At the HSE06@PBE level, monoclinic ordered SnGe0.5Si1.5N4 (Pm, #6) shows a calculated lowest direct bandgap of 3.316 eV. At the DFT (LDA) level, monoclinic CoNi3Si4 (Pm, #6) shows a density of electronic states g(E) within roughly 0.2 eV on either side of the Fermi level of 0.277 states/eV per atom. At the DFT-PBEsol level, trigonal K2As2SnS6 (P-3, #147) ([11-20] axis strained uniaxially by +1.5%) shows a lattice constant c of 7.202 Å, a density of 3.209 g/cm3, an avg. NN distance rNN of 2.467 Å, a minimum distance from S to its nearest neighbors of 2.276 Å, a longest S–neighbour distance in the first coordination sphere of 2.579 Å and a strain averaged over the two transverse directions of -0.450 %. When unstrained K2As2SnS6 (P-3) is measured, a = 6.717, c = 7.204 Å (single crystal, single-crystal X-ray diffraction). When unstrained K2As2SnS6 (phase not stated) is measured, the density is 3.18 g/cm³ (calculated from X-ray cell). According to PET-MAD-S 1.6 (machine-learned potential), cubic Cs2SnF6 (Fm-3m, #225) has a longitudinal acoustic velocity (polycrystalline average) of 3.138 km s⁻¹, a polycrystalline shear wave velocity of 2.068 km s⁻¹ and a Debye temperature from elastic constants of 243.2 K. According to GFN1-xTB (tight binding), monoclinic ordered W0.25Mo0.75S1.25Se0.75 (Pm, #6) ([010] axis strained uniaxially by +2%) (remark: doubtful: it relaxed to a cell whose proportions differ from the given one's by over 8%) has a calculated band gap Eg of 1.14 eV. At the DFT-PBE level, tetragonal Cu2In2SnSb (P-4m2, #115) ((001) biaxial strain, ε = +4.5%) shows a density of electronic states g(E) within roughly 0.2 eV on either side of the Fermi level of 0.359 states/eV per atom. At the DFT-PBEsol level, double perovskite MgPb2TeO6 (Fm-3m, #225) ((001) biaxial strain, ε = +1.5%) (remark: doubtful) shows a mh* (harmonic average over directions) of 1.479 m_0. According to PET-OMat-S+D3(BJ) (machine-learned potential), rhombohedral AsSb3Se2Te4 (R3m, #160) has an average volume per atom of 29.0 Å³/atom. According to DFT (LDA), triclinic ordered Hf0.75Zr0.25Se2 (P-1, #2) has a mh* (harmonic average over directions) of 0.277 m_0. According to SevenNet-l3i5 (machine-learned potential), tetragonal Sr3FeWO7 (I4mm, #107) ([001]–[110] shear strain: +5.4%) has a strain-induced change in total energy of 6.483 meV per atom and a shear stress σs of 2.707 GPa. According to DFT-PBE, hexagonal RbGaSiO4 (P6_3, #173) has a density of 3.643 g/cm3, an avg. NN distance rNN of 1.873 Å, an a-axis lattice constant of 5.359 Å, a lattice constant c of 9.065 Å and a ⟨dNN⟩ (Ga site, 4-fold coordination) of 1.847 Å. At the DFT-PBE level, B1 PbTe shows a K0 of 40 GPa. In experiments on PbTe (Fm-3m), the bulk modulus is 39.8 GPa. According to DFT-PBEsol, Fe2TiO5 (Cmcm) (+1.5% biaxial strain in the (100) plane) has an average volume per atom of 11.4 Å³/atom. Measurements on unstrained Fe2TiO5 (Cmcm) find a volume of 11.32 Å³/atom (diffraction). At the DFT (LDA) level, omeiite (OsAs2) (Pnnm, #58) shows a Debye temperature from elastic constants of 439.2 K. At the DFT-PBEsol level, cubic ZrCo2 (Fd-3m, #227) shows an a-axis lattice constant of 6.803 Å, a density of 8.824 g/cm3 and an avg. NN distance rNN of 2.543 Å. Experimentally, ZrCo2 (Fd-3m) has a = 6.929 Å (C15) and a density of 8.46 g/cm³. At the DFT-PBEsol level, tetragonal CePd2Ga2 (P4/nmm, #129) ((110) biaxial strain, ε = +1.5%) shows a calculated band gap Eg of 0.00 eV. According to DFT-PBEsol, an ultrathin sheet of Zr3Se4S2 has a calculated band gap Eg of 0.52 eV. According to rev-vdW-DF2, trigonal Cr2PtSe2Te4 (P3m1, #156) ((0001) biaxial strain, ε = +1.5%) has a total magnetic moment per atom of 0.58 μB/atom. At the SevenNet-l3i5 (machine-learned potential) level, rhombohedral PdCoOS (R3m, #160) shows a VRH shear modulus G of 33.03 GPa, a Hill-averaged Young's modulus of 91.95 GPa, a stiffness matrix element C11 of 161.8 GPa, a stiffness matrix element C12 of 114.1 GPa, a stiffness matrix element C13 of 87.37 GPa and a stiffness matrix element C33 of 459.7 GPa. According to DFT-PBEsol, cubic CoAl (Pm-3m, #221) (fixed CoSi cell) has a total magnetic moment per atom of 0.00 μB/atom. At the PBE+U level, monoclinic Sb2V4O11 (C2/m, #12) shows an E_f of -2.20 eV/atom. According to DFT-PBEsol, sphalerite (ZnS) has an a-axis lattice constant of 5.355 Å, a density of 4.215 g/cm3, an avg. NN distance rNN of 2.319 Å, a minimum distance from Zn to its nearest neighbors of 2.319 Å and a longest Zn–neighbour distance in the first coordination sphere of 2.319 Å. As measured, it has a = 5.417 Å (sphalerite) and a density of 4.1 g/cm³ (β (cubic), theoretical density). At the AM05 level, K2NbSbO6 (Fm-3m) shows a me* of 0.33 m_0. At the PET-MAD-S 1.6+D3(BJ) (machine-learned potential) level, CdZnF4 (Cmmm) (remark: without LO-TO splitting) shows a highest optical phonon frequency at Γ of 507 1/cm. At the PBE0 level, orthorhombic BC2N (P222_1, #17) ((010) biaxial strain, ε = -0.8%) shows a calculated lowest direct bandgap of 4.118 eV. According to SCAN, β-Si3N4 (P6_3/m, #176) ((11-20) biaxial strain, ε = +2.25%) has a mh* (harmonic average over directions) of 1.001 m_0. According to AM05, an ultrathin sheet of GaSbBr6 (ε_biax = +3% in plane) has a calculated band gap Eg of 2.31 eV. According to DFT-PBEsol, trigonal NaAgCl2 (P3m1, #156) has an E_f of -1.12 eV/atom. At the WC level, cubic YC6 (Pm-3m, #221) shows a density of electronic states g(E) within roughly 0.2 eV on either side of the Fermi level of 0.228 states/eV per atom. At the AM05 level, cubic ZrO shows a density of electronic states g(E) within roughly 0.2 eV on either side of the Fermi level of 0.485 states/eV per atom. According to DFT-PBEsol, tetragonal PbBi2ZrO6 (I-42m, #121) has an E_f of -1.49 eV/atom. At the DFT (r2SCAN) level, cubic Ru2CoSn (Fm-3m, #225) (remark: doubtful) shows a K0 of 210 GPa.